Calculated properties

compound	space group	case	functional	remark	calculated energy gap [eV]	lab value
alpha-Fe2O3	R-3c	-	rev-vdW-DF2	-	0.45	band gap = 2.2 eV (hematite)
chalcopyrite ZnGeAs2	I-42d	structure relaxed at the r²SCAN level	evGW0	-	1.11	band gap = 1.15 eV
stephanite (Ag5SbS4)	-	-	AM05	-	0.49	band gap = 1.6 eV (stephanite)
K2Au2SnS4	P-1	using the r2SCAN-rVV10 relaxed structure	LAK	-	2.33	band gap = 2.75 eV (triclinic)
Y3Ga5O12	Ia-3d	on the r2SCAN structure	G0W0 from r2SCAN	-	6.04	band gap = 6.6 eV (garnet, 298 K)
VOCl	Pmmn	-	rVV10	-	0.00	band gap = 2.0 eV
KAsSe2	Cc	using the r2SCAN-rVV10 relaxed structure	G0W0 from PBE	-	2.65	-
CaAl2Si2O7(OH)2·H2O	Cmcm	-	r2SCAN0	-	8.52	-
α-Cs3Sb2Cl9	P321	using the r2SCAN-rVV10 relaxed structure	G0W0 from r2SCAN	-	3.89	optical gap = 2.86 eV (single crystal, 295 K, UV-vis absorption edge)
2H-WSe2	-	using the r2SCAN-rVV10 relaxed structure	QSGW with the vertex	-	1.52	band gap = 1.2 eV (2H)
CsNbB2O6	Pmn21	-	PBE0	-	5.85	-
KCu4AsS4	P21	-	HSE	-	2.47	-
SrMn2As2	P-3m1	-	revTPSS	-	0.00	-
hexagonal YAlO3	P63/mmc	on the r2SCAN structure	DD-RSH-CAM with spin-orbit coupling	-	6.89	-
NaAsS2	P21/c	-	B3LYP	it relaxed far from the starting structure	2.39	band gap = 2.23 eV
1T-ZrSe2	-	using the r2SCAN-rVV10 relaxed structure	QSGW	-	1.44	band gap = 1.18 eV
B4C	Cm	-	B3LYP	-	4.40	B4C (R-3m): band gap = 2.09 eV (optical measurements)
zero-dimensional perovskite Cs4PbBr6	R-3c	on the r2SCAN+rVV10 structure	CAM-B3LYP	-	7.42	optical gap = 3.9 eV (Pb2+ A-band transition energy)
B1 HoN	-	structure relaxed at the r²SCAN level	DD-RSH-CAM	4f levels left out	0.83	HoN (Fm-3m): smallest direct gap = 1.48 eV (film, optical spectroscopy)
mullite-type Bi2Fe4O9	-	-	r2SCAN+U, corrected for spin-orbit coupling	-	2.54	band gap = 2.1 eV (approximate value)
B1 CaSe	-	-	HSE	-	3.02	band gap = 3.85 eV (NaCl structure, 2 K, indirect, X-Gamma)
wurtzite-stannite Cu2MgSiS4	-	structure relaxed at the r²SCAN level	HSE	-	3.07	band gap = 3.2 eV (orthorhombic)
marcasite-type OsP2	-	structure relaxed at the r²SCAN level	G0W0 from HSE06	-	1.33	optical gap = 1.2 eV (ceramic, 298 K, diffuse reflectance)
CaC2-type SrC2	-	-	HSEsol	-	2.76	-
AgAuTe4	P2/c	-	BLYP	-	0.00	band gap = 0 eV (metallic, no gap)
marcasite-type RuSb2	-	structure relaxed at the r²SCAN level	DD-RSH-CAM	without spin–orbit coupling, which may invert its bands	0.34	band gap = 0.29 eV (marcasite, single crystal, electrical resistivity)
Na2CdGe2Se6	Cc	-	r2SCAN0	-	3.46	-
zinc-blende ZnSe	F-43m	on the r2SCAN structure	LC-ωPBE	-	6.95	band gap = 2.8 eV (bulk)
ferroelectric LiTaO3	R3c	-	r2SCAN+rVV10, corrected for spin-orbit coupling	-	4.26	band gap = 4.7 eV
Rb3Ti3O(PO4)3(P2O7)	Pca21	structure relaxed at the r²SCAN level	r2SCAN0	-	5.40	band gap = 3.54 eV (orthorhombic, UV-Vis diffuse reflectance)
KInSe2	C2/c	using the r2SCAN-rVV10 relaxed structure	HSE	-	2.53	KInSe2 (C2/c): band gap = 2.71 eV (film, UV/visible spectroscopy)
LiInS2	Pna21	on the r2SCAN structure	HSE	-	3.32	band gap = 3.72 eV (orthorhombic wurtzite-type (beta-NaFeO2 type), single crystal, 80 K, optical absorption edge)